First-principles data

DFT-r2SCAN run on BaSnB2O6 [P312] finished: enthalpy of formation = -2.5 eV per atom
DFT-r2SCAN run on Na2GeSeCl2 [Pmn2_1] finished: r2SCAN high-frequency relative permittivity = 8.37
GW (G₀W₀@r2SCAN) run on rhombohedral double perovskite TaBiBa2O6, start: r²SCAN finished: calculated energy gap = 4.0 eV [measured: TaBiBa2O6 (R-3): band gap = 3.2 eV (film, 40 nm, optical absorption)]
r2SCAN+rVV10 run on TlSe3Cl [P2/c] finished: volume per atom = 29 Å³/atom